Computed values

Zr2CuCd (Fm-3m) by PBE → energy of formation -0.02 eV per atom
CuInGeSe4 (I-4) by r2SCAN+rVV10 → energy of formation -0.45 eV per atom
hollandite-type KRu4O8 by PBE → energy of formation -1.07 eV per atom
YOs2Ge2 (I4/mmm) by r2SCAN → energy of formation -0.43 eV per atom
RbInH4 (I4_1/a) by r2SCAN → energy of formation -0.13 eV per atom
Ba2Ca5LaRu (Cmcm) by r2SCAN → energy of formation -0.06 eV per atom
Zr5Bi3 (P6_3/mcm) by PBE → energy of formation -0.32 eV per atom
CsVCl2F (C2/m) by r2SCAN+rVV10 → energy of formation -2.41 eV per atom
copper(I) perrhenate (C2/c) by r2SCAN+rVV10 → energy of formation -1.43 eV per atom
H2Si2CO3 (C2) by HSE06 → energy of formation -1.74 eV per atom
MgSO3·6H2O (R3) by r2SCAN+rVV10 → energy of formation -1.30 eV per atom [measured: formation enthalpy -2817.5 kJ/mol for MgSO3(H2O)6 (hexagonal, 298 K)]
ThPtGe (P-62m) by r2SCAN → energy of formation -1.00 eV per atom
GdNi (P6_3/mmc) by PBE → energy of formation -0.13 eV per atom [measured: GdNi (Cmcm): formation enthalpy -60 kJ/mol (by direct synthesis calorimetry)]
LiAgCoF6 (Pc) by r2SCAN → energy of formation -2.10 eV per atom
(C2H8N)2(Br2)Br2 (C2/m) by HSE06+D3 → energy of formation -0.33 eV per atom
Ca4MgHgP4 (Cm) by HSE06 → energy of formation -1.05 eV per atom